Computed values

At the TM level, tetragonal Cd4SnTe5 (space group I4/mmm, No. 139) shows a V/N of 27.8 Å^3/atom.
According to hybrid DFT (HSE06), cubic Cs2HgSe (space group Fm-3m, No. 225) has a V/N of 41.3 Å^3/atom.
At the SevenNet-l3i5 (machine-learned potential) level, monoclinic InSeO3F (space group P2_1/m, No. 11) shows a V/N of 15.8 Å^3/atom.
According to DFT-PBEsol, MgTaIrZn (space group F-43m) has a V/N of 15.4 Å^3/atom.
According to DFT (LDA), AlBiO3 (space group C2/m) has a V/N of 11.8 Å^3/atom.
At the DFT-PBEsol level, LiSi2Sb3 (space group Imm2) shows a V/N of 27.4 Å^3/atom.
According to DFT-PBEsol, orthorhombic FrCs3Br4 (space group Cmmm, No. 65) (biaxial ε_∥ = -0.75%, (010) plane) has a V/N of 46.6 Å^3/atom.
According to DFT-PBEsol, tetragonal V4NbSi4 (space group I4/m, No. 87) has a V/N of 13.9 Å^3/atom.
According to DFT-PBEsol, BaMg2O3 (space group Immm) (at 4 GPa) has a V/N of 12.7 Å^3/atom.
According to PET-OMat-S (machine-learned potential), tetragonal MgGa2SiN4 (space group I-42m, No. 121) has a V/N of 11.3 Å^3/atom.
According to DFT-PBEsol, rhombohedral ordered Hg0.4Cd0.6S0.8Se0.2 (space group R3m, No. 160) (biaxial ε_∥ = +2%, (0001) plane) has a V/N of 26.2 Å^3/atom.
According to DFT (LDA), monoclinic Zr2TiSnS6Se2 (space group Cm, No. 8) has a V/N of 21.3 Å^3/atom.
At the DFT (r2SCAN) level, orthorhombic KLi2F3 (space group Immm, No. 71) shows a V/N of 11.3 Å^3/atom.
According to Stillinger-Weber (force field), trigonal HgZn2Te3 (space group P3m1, No. 156) has a V/N of 30.0 Å^3/atom.
At the DFT-PBEsol level, orthorhombic HgBe3S2Se2 (space group Pmm2, No. 25) shows a V/N of 17.9 Å^3/atom.
At the DFT (LDA) level, trigonal ordered Ca0.5Sr2.5As2 (space group P-3m1, No. 164) shows a V/N of 29.8 Å^3/atom.
Experimentally, La2O3 (Ia-3) has a volume of 18.62 Å³/atom (diffraction). According to DFT (r2SCAN), rhombohedral lanthanum(III) oxide (space group R-3c, No. 167) has a V/N of 17.6 Å^3/atom.
According to DFT (r2SCAN), monoclinic Sc2AlN3 (space group C2/m, No. 12) has a V/N of 10.4 Å^3/atom.
Experiment gives SnO2 (P42/mnm) a volume of 11.92 Å³/atom (diffraction). At the DFT-PBEsol level, anatase-type stannic oxide (space group I4_1/amd, No. 141) shows a V/N of 13.7 Å^3/atom.
According to optB88-vdW, LiZr3 (space group Cmcm) has a V/N of 21.6 Å^3/atom.
At the DFT-PBEsol level, rhombohedral In5Ga2P5As2 (space group R3m, No. 160) shows a V/N of 24.6 Å^3/atom.
At the DFT-PBEsol level, hexagonal Ba2Zn2SiAl (space group P-6m2, No. 187) shows a V/N of 27.2 Å^3/atom.
As measured, NbS (P63/mmc) has a volume of 15.42 Å³/atom (diffraction). At the hybrid DFT (HSE06) level, NiAs-type NbS (space group P63/mmc) (started as NiAs type) shows a V/N of 15.2 Å^3/atom.
At the HSE06+D3(BJ) level, monoclinic SnPt3S8 (space group C2/m, No. 12) shows a V/N of 18.4 Å^3/atom.
At the DFT-PBEsol level, monoclinic NbNi3Al4 (space group Pm, No. 6) shows a V/N of 13.3 Å^3/atom.
According to DFT (LDA), tetragonal RuNi2Al3 (space group P4/mmm, No. 123) has a V/N of 12.0 Å^3/atom.
According to rVV10, CGa4Cl6O (space group R3m) has a V/N of 25.4 Å^3/atom.
Measurements on ZnSiO3 (C2/c) find a volume of 11.05 Å³/atom (diffraction). According to SCAN, cubic zinc metasilicate (space group Pm-3m, No. 221) has a V/N of 8.5 Å^3/atom.
According to r2SCAN-L, rhombohedral HfCoNiSi3 (space group R3m, No. 160) (at 4 gigapascals) has a V/N of 14.2 Å^3/atom.
According to hybrid DFT (HSE06), monoclinic ordered Y2Al0.5Ga0.5Si2 (space group C2/m, No. 12) has a V/N of 20.3 Å^3/atom.
According to r2SCAN+rVV10+SOC, orthorhombic ordered Cd0.75Zn0.25Te (space group Amm2, No. 38) (under uniaxial strain of -1.5% in the [100] direction) has a V/N of 32.7 Å^3/atom.
At the DFT-PBEsol level, monoclinic InGa3N3As (space group Cm, No. 8) (biaxial ε_∥ = +1%, (010) plane) shows a V/N of 14.8 Å^3/atom.